First-principles data

Crystal, Space group, System, expt., Method, Remark, Result
RbSn₂P₃O₁₂, #148, -, "a = 8.34, c = 24.007 Å (NASICON type, single crystal, 298 K, single-crystal X-ray diffraction), density = 4.187 g/cm³ (NASICON type, single crystal, 298 K, X-ray density, single-crystal X-ray diffraction)", r2SCAN, -, lattice parameter a 8.334 Å; unit-cell edge length c 24.11 Å; mass density 4.175 g/cm3; average nearest-neighbor distance 1.660 Å
La₄Al₃FeO₁₂, #229, -, -, PBE, doubtful, lattice parameter a 7.628 Å; d_min(Al–first shell) 1.891 Å; longest Al bond length in the first coordination shell 1.907 Å
ordered In₀.₅Ga₀.₅P₀.₇₅Sb₀.₂₅, #38, -, -, PBEsol, -, lattice parameter a 4.085 Å; unit cell dimension b 8.261 Å; unit-cell edge length c 11.72 Å; mass density 4.902 g/cm3; average nearest-neighbor distance 2.463 Å; d_min(P–first shell) 2.397 Å
Ta₂VN₃, #174, [11̄00] axis strained uniaxially by +1.6%, -, PBEsol, -, lattice parameter a 5.138 Å; unit-cell edge length c 2.814 Å; mass density 11.88 g/cm3; average nearest-neighbor distance 2.047 Å; d_min(Ta–first shell) 2.015 Å; longest Ta bond length in the first coordination shell 2.139 Å
Pd3P2S8, P-3m1, -1.5% biaxial strain in the (0001) plane, "unstrained Pd3P2S8 (trigonal, P-3m1): a = 6.836, c = 7.239 Å (single crystal)", PBE+D3(BJ), -, lattice parameter a 6.688 Å; unit-cell edge length c 7.339 Å; mass density 3.725 g/cm3; average nearest-neighbor distance 2.111 Å; d_min(P–first shell) 1.915 Å; longest P bond length in the first coordination shell 2.124 Å
Al₈C₃Si₃, #8, (001)-plane biaxial strain: +1%, -, PBE, -, lattice parameter a 19.09 Å; unit cell dimension b 3.188 Å; unit-cell edge length c 7.470 Å; mass density 2.468 g/cm3; average nearest-neighbor distance 2.161 Å; d_min(C–first shell) 1.964 Å
Ba₂OI₂, #72, (001)-plane biaxial strain: -2.25%, "Ba2OI2 (Ibam): a = 7.472 Å (single crystal, 173 K, single-crystal X-ray diffraction, on the paper's own axes)", PBE, -, lattice parameter a 7.586 Å; unit cell dimension b 13.72 Å; unit-cell edge length c 6.954 Å; mass density 4.995 g/cm3; average nearest-neighbor distance 2.938 Å; d_min(Ba–first shell) 2.539 Å
Ca₅NiAl₄P₅, #156, -, -, PBE, -, lattice parameter a 3.853 Å; unit-cell edge length c 25.76 Å
CuAlAsBr, #160, -, -, PBE+D3(BJ), -, lattice parameter a 3.751 Å; unit-cell edge length c 20.50 Å; mass density 4.892 g/cm3; average nearest-neighbor distance 2.457 Å
PbSi₅C₃Ge₃, #156, [11̄00] axis strained uniaxially by +0.75%, -, PBEsol, -, lattice parameter a 3.611 Å; unit-cell edge length c 18.00 Å; mass density 4.939 g/cm3; average nearest-neighbor distance 2.085 Å; d_min(Si–first shell) 1.871 Å; longest Si bond length in the first coordination shell 2.375 Å
Sr₂ScTaO₆, #15, (001)-plane biaxial strain: +1.5%, -, PBEsol, -, lattice parameter a 8.098 Å; unit cell dimension b 8.216 Å; unit-cell edge length c 7.914 Å; mass density 6.271 g/cm3; average nearest-neighbor distance 2.121 Å; d_min(Sc–first shell) 2.065 Å
CoNi₇Al₈, #47, (001)-plane biaxial strain: -0.5%, -, PBE, -, lattice parameter a 2.898 Å; unit cell dimension b 5.702 Å; unit-cell edge length c 11.63 Å; mass density 5.924 g/cm3; average nearest-neighbor distance 2.495 Å; d_min(Ni–first shell) 2.494 Å
Co₂Ni₂Cu, #166, (0001)-plane biaxial strain: +3%, -, PBEsol, -, lattice parameter a 2.526 Å; unit-cell edge length c 29.91 Å; mass density 9.002 g/cm3; average nearest-neighbor distance 2.442 Å; d_min(Ni–first shell) 2.424 Å; longest Ni bond length in the first coordination shell 2.526 Å
SnO, Pmn21, -, "SnO (tetragonal, P4/nmm): density = 6.45 g/cm³ (298 K)", rev-vdW-DF2, -, lattice parameter a 3.365 Å; unit cell dimension b 5.860 Å; mass density 5.878 g/cm3; average nearest-neighbor distance 2.149 Å
YAl₂BN₄, #8, at a pressure of 6 GPa, -, PBEsol, -, lattice parameter a 10.90 Å; unit cell dimension b 2.939 Å; unit-cell edge length c 4.727 Å; mass density 4.611 g/cm3; average nearest-neighbor distance 1.792 Å
LaNd₃Zr₄O₁₄, #166, -, -, PBEsol, -, lattice parameter a 7.512 Å; unit-cell edge length c 18.45 Å; mass density 6.410 g/cm3; average nearest-neighbor distance 2.144 Å; d_min(O–first shell) 2.085 Å; longest O bond length in the first coordination shell 2.359 Å